Calculations on pseudo-hollandite Cr₅TlSe₈ with r2SCAN0 yield a formation energy of -0.96 eV per atom. Calculations on wurtzite-stannite CdCu₂SiS₄ with DFT (PBEsol) yield a lattice constant a of 7.543 Å, a lattice constant b of 6.391 Å and a lattice constant c of 6.190 Å. As measured, it has a = 7.6, b = 6.48, c = 6.25 Å (diffraction, on the paper's own axes). With vdW-DF2, we obtain for dhcp La in P63/mmc a spin moment of La of 0.00 μB. With r2SCAN+rVV10, we obtain for W₂BiEuO₉ in Pnma a cohesive energy of 6.06 eV per atom. With PET-OMat, harmonic, on a structure that the potential relaxed and DFT didn't, we obtain for ZrSiS in P4/nmm (remark: without LO-TO splitting) a highest zone-center phonon frequency of 335 cm⁻¹. Measurements on ZrSiS (P4/nmm) find a highest zone-centre phonon of 347 cm⁻¹ (tetragonal PbFCl-type, single crystal, 300 K, Raman spectroscopy). With optB88-vdW, we obtain for antifluorite dimagnesium germanide an elastic constant C33 of 112 GPa, an elastic constant C44 of 43.8 GPa and an elastic constant C66 of 43.8 GPa. In the lab, it shows a C44 of 47 GPa (single crystal, 298 K, adiabatic). With BLYP, we obtain for HgTe in F-43m an isotropic shear modulus of 11.7 GPa, an isotropic Young's modulus of 30.6 GPa, an isotropic Poisson's ratio of 0.306, an elastic constant C11 of 35.3 GPa, an elastic constant C12 of 21.8 GPa and an elastic constant C13 of 21.8 GPa. When it is measured, the shear modulus is 14.7 GPa, the Young's modulus is 39.4 GPa (290 K, Hill average from single-crystal stiffnesses), the Poisson's ratio is 0.344 (isotropic average of measured elastic constants), the C11 is 53.86 GPa (single crystal, 290 K, ultrasonic) and the C12 is 38.1 GPa (zincblende, 290 K). Calculations on NaScSe₂O₆ in Pnma with r2SCANh yield a lattice constant a of 12.777 Å, a lattice constant b of 5.479 Å and a lattice constant c of 8.133 Å. When NaScSe2O6 (Pnma) is measured, a = 12.807, b = 5.465, c = 8.141 Å (298 K, diffraction, on the paper's own axes). Calculations on zinc-blende ZnS with PET-OMATPES (a learned potential that was trained on r2SCAN), at its own relaxed structure and not DFT's yield a formation energy of -0.98 eV per atom. Experimentally, it has a formation enthalpy of -205.98 kJ/mol (298 K, more stable of two crystalline forms). Calculations on LaRu4P12 in Im-3 with DFT (PBEsol) yield a net magnetic moment of 0.00 μB per atom. Calculations on rhodium monosilicide in P2₁/c with optB88-vdW yield a volume of 13.7 Å³ per atom. Experiment gives it a volume of 13.04 Å³/atom (diffraction). Calculations on chalcopyrite AgGaS2 in I-42d with SCAN yield a lattice constant a of 5.733 Å and a lattice constant c of 10.399 Å. When it is measured, a = 5.755, c = 10.28 Å (chalcopyrite, 298 K).